When Ta6O (space group C2/m) (biaxial ε_∥ = +2.4%, (001) plane) is calculated with r2SCAN, the cell parameter a is 4.994 angstrom, the b-axis lattice constant is 9.874 angstrom, the cell length c is 4.756 angstrom, the ρ_calc is 15.68 g cm⁻³, the mean distance to the closest neighbouring atom is 2.189 angstrom and the minimum first-shell distance around Ta is 2.058 angstrom. We ran MS1 on ordered Mg0.75Zn0.25O (space group Cmmm) (biaxial ε_∥ = +3.6%, (001) plane) and found that its cell volume per atom is 10.0 Å^3/atom. When gamma-InSe (space group R3m) (-2% biaxial strain in the (0001) plane) is calculated with rev-vdW-DF2 (remark: without LO-TO splitting), the highest optical phonon frequency at Γ is 226 cm-1. Experiment gives unstrained InSe (γ (3R), R3m) a highest zone-centre phonon of 225 cm⁻¹ (single crystal, A1 nonpolar mode, Raman scattering). We ran PET-OMat-S (machine-learned potential) on CsRbK2Au2P2 (space group Pm) and found that its S-wave velocity of the polycrystalline material is 1.092 km/s and its elastic Debye temperature θ_D is 114.6 K. We ran optB88-vdW on ordered NiTe0.25S0.75 (space group Pm) ([100] axis strained uniaxially by +1.5%) and found that its density of states N(E) averaged over approximately E_F ± 0.2 eV is 0.742 states/eV per atom. We ran SOGGA on TiNbC (space group R3m) and found that its density of states N(E) averaged over approximately E_F ± 0.2 eV is 0.719 states/eV per atom, its average band velocity magnitude at E_F is 3.379 10⁵ m/s, its unscreened plasma energy averaged over polarisation directions is 4.469 eV, its bare in-plane plasma frequency ω_p,ab is 4.291 eV, its c-axis Drude plasma frequency is 4.806 eV and its direction-averaged ρλ is 10.06 10⁻¹⁶ Ω m². We ran BEEF-vdW on ScNi4Al (space group Cmmm) and found that its density of states N(E) averaged over approximately E_F ± 0.2 eV is 0.600 states/eV per atom. We ran MACE-MPA-0 (machine-learned potential) on TaNb5Te6 (space group P-62m) (remark: doubtful: it relaxed to a cell whose proportions differ from the given one's by over 8%) and found that its elastic Debye temperature θ_D is 302.7 K. When CuSn (space group P6/mmm) is calculated with r2SCAN, the cell volume per atom is 19.1 Å^3/atom. As measured, CuSn (P63/mmc) has a volume of 19.33 Å³/atom (diffraction). When BaCa3Ir2Ag2N2 (space group Fmmm) is calculated with r2SCAN-L, the ΔE_f is -0.57 eV atom⁻¹. When AgHg2InS4 (space group I-42m) is calculated with HSE06, the ΔE_f is -0.41 eV atom⁻¹. When Cs2KCo3Se6 (space group C2/m) (biaxial ε_∥ = -2.4%, (100) plane) is calculated with r2SCAN, the elastic strain energy is 8.178 meV/atom and the ⟨σ_∥⟩ (tension positive) is -2.458 GPa. We ran LDA on Sc2RuNi (space group P4/mmm) (remark: doubtful) and found that its density of states N(E) averaged over approximately E_F ± 0.2 eV is 0.413 states/eV per atom and its average band velocity magnitude at E_F is 3.880 10⁵ m/s. When Na2PbSnCl6 (space group R3) is calculated with PBEsol+D3, the electron effective mass m* is 1.36 mₑ. When 1T-SnSe2 (space group P-3m1) is calculated with r2SCAN+D3(BJ) (remark: doubtful: two programs disagree under rev-vdW-DF2), the calculated VBM–CBM gap is 0.92 eV. Measurements on it find a band gap of 1.0 eV. We ran r2SCAN on MgRh3B (space group Pm-3m) and found that its density of states N(E) averaged over approximately E_F ± 0.2 eV is 0.700 states/eV per atom, its unscreened plasma energy averaged over polarisation directions is 4.573 eV and its direction-averaged ρλ is 10.23 10⁻¹⁶ Ω m². When SrMg3Pd2 (space group P6/mmm) is calculated with PBEsol, the ΔE_f is -0.48 eV atom⁻¹. When GeSi5 (space group Imm2) ([001] axis strained uniaxially by +2%) is calculated with MACE-MPA-0 (machine-learned potential), the cell volume per atom is 21.0 Å^3/atom. We ran r2SCAN on AgCdSn (space group I4mm) and found that its c-axis resistivity–mean free path product is 11.03 10⁻¹⁶ Ω m². When ordered Sn0.25Ge0.75O2 (space group Cmmm) is calculated with r2SCAN, the G_Hill is 131.8 GPa, the polycrystalline Young's modulus (Hill) is 333.9 GPa, the Hill-averaged Poisson ratio is 0.266, the polycrystalline longitudinal sound velocity is 8.032 km/s and the S-wave velocity of the polycrystalline material is 4.533 km/s. When CuZn2AlS4 (space group I-42m) is calculated with PBEsol, the hole conductivity effective mass (directional harmonic mean) is 0.570 mₑ, the G_Hill is 35.42 GPa, the polycrystalline Young's modulus (Hill) is 93.23 GPa, the single-crystal elastic constant C11 is 112.9 GPa, the single-crystal elastic constant C12 is 68.83 GPa and the single-crystal elastic constant C13 is 70.52 GPa. We ran HSE06 on Al2TeS2 (space group Cc) and found that its calculated VBM–CBM gap is 2.06 eV. When AgHg2BS4 (space group I-4) is calculated with r2SCAN, the ΔE_f is -0.28 eV atom⁻¹. We ran LDA on TiTa3Si2 (space group Fmm2) and found that its density of states N(E) averaged over approximately E_F ± 0.2 eV is 0.629 states/eV per atom.